* CuNaS [#129], (001)-plane biaxial strain: +3%: PBEsol theoretical band gap 0.28 eV
* cubic V3Si: r2SCAN theoretical band gap 0.00 eV; vs observed: band gap = 0 eV (a metal, no gap)
* PtSnTe4 [#156]: r²SCAN+D3(BJ) volume 28.6 Å³/atom
* TaScBa2O6 [#123], uniaxial [100] strain of +1.5%: PBEsol lattice constant c 8.250 Å, density 7.112 g/cm³, mean distance to the nearest neighbour 2.164 Å, shortest distance from Sc to its first shell of neighbours 2.036 Å, longest distance from Sc to its first shell of neighbours 2.180 Å, mean transverse strain -0.324 %
* Ga3PAs2 [#8], uniaxial [001] strain of +1.2%: GLLB-SC theoretical band gap 1.07 eV
* zinc blende GaAs, +1.5% [110]/[001] shear strain: MACE-MPA-0 (machine-learned potential) (remark: without LO-TO splitting) top optical phonon 249 cm-1; vs observed: unstrained GaAs (F-43m): highest zone-centre phonon = 269 cm⁻¹ (far-infrared ellipsometry)
* Mg2LiNaF6 [#38], pressure: 2.5 GPa: r2SCAN mean electron mass 0.59 m_e
* In3Ga5N8 [#156]: PET-OMat-S (machine-learned potential) (remark: without LO-TO splitting) top optical phonon 675 cm-1
* paraelectric NbLiO3, pressure: 16 GPa: PBEsol hole mass (harmonic mean over directions) 0.749 m_e
* Al4Te2SeS [P31m]: r²SCAN+D3(BJ) (remark: doubtful: it includes the strain energy of another functional's geometry) energy relative to the P3m1 order -3.715 meV/atom
* Pt4Ge3Si3 [#6]: PBE density of states within about 0.4 eV of the Fermi level 0.247 states/eV per atom
* Al3Ag [#12]: SevenNet-l3i5 (machine-learned potential) volume 16.9 Å³/atom
* Os7MnNd22 [#225]: PBE volume 27.1 Å³/atom
* Ga4B2N3As3 [#8], in the Ga4B2N3Sb3 lattice: PBEsol density of states within about 0.4 eV of the Fermi level 0.255 states/eV per atom
* Cu2ZnSnSe4 [I-42m]: PBE0 theoretical smallest direct gap 1.261 eV; vs observed: Cu2ZnSnSe4 (I-4): band gap = 1.0 eV (direct)
* BiSnCa6N2 [#225]: PET-OMat-S (machine-learned potential) (remark: without LO-TO splitting) top optical phonon 373 cm-1